* FePt3 (space group I4/mmm, tetragonal), (001) in-plane biaxial strain of -0.75%: EAM (force field) atomic volume 13.8 Å3/atom; vs lab value: unstrained FePt3 (Pm-3m): volume 14.42 Å³/atom (diffraction)
* Mn3FePt4 (space group P4/mmm, tetragonal): r2SCAN (remark: not the ground state) atomic volume 14.7 Å3/atom
* BaAu3Cu2 (space group P6/mmm, hexagonal): HSE06 atomic volume 20.4 Å3/atom
* ordered Sn2Ge0.5Si0.5C (space group Pm, monoclinic), at 2 GPa: PET-MAD-S 1.6 (machine-learned potential) atomic volume 21.6 Å3/atom
* BeCdGe2As4 (space group I-42m, tetragonal): optPBE-vdW atomic volume 23.5 Å3/atom
* K5H4Cl (space group R-3m, rhombohedral): PET-MAD-S 1.6 (machine-learned potential) atomic volume 24.3 Å3/atom
* silver tetracyanoborate (AgBC4N4) (space group P-43m, cubic), (001) in-plane biaxial strain of -1.6%: PET-OMat-S (machine-learned potential) atomic volume 19.1 Å3/atom
* FeRh2Se4 (space group P-1): PBEsol atomic volume 17.0 Å3/atom
* AgZnGaSe3 (space group Cm, monoclinic): r2SCAN+D3(BJ)-ATM atomic volume 23.9 Å3/atom
* ZrV2 (space group P6/mmm): LDA atomic volume 15.8 Å3/atom; vs lab value: ZrV2 (Fd-3m): volume 17.23 Å³/atom (diffraction)
* YTaN2O (space group P4mm), at 10 GPa: r2SCAN atomic volume 12.6 Å3/atom
* 1T-manganese ditelluride: rev-vdW-DF2 atomic volume 25.1 Å3/atom; vs lab value: MnTe2 (Pa-3): volume 27.89 Å³/atom (diffraction)
* Mg2RuH6 (space group Fm-3m): r2SCAN atomic volume 8.0 Å3/atom
* Mo3Se4 (space group R-3m, rhombohedral): r2SCAN+rVV10 (remark: not the ground state) atomic volume 21.2 Å3/atom; vs lab value: Mo3Se4 (R-3): volume 21.06 Å³/atom (diffraction)
* Nb2Cr3N5 (space group P-6m2): PET-OMat-S (machine-learned potential) atomic volume 9.4 Å3/atom
* carbon ditelluride (CTe2) (space group Pbcn, orthorhombic): HSE06+D3 atomic volume 38.7 Å3/atom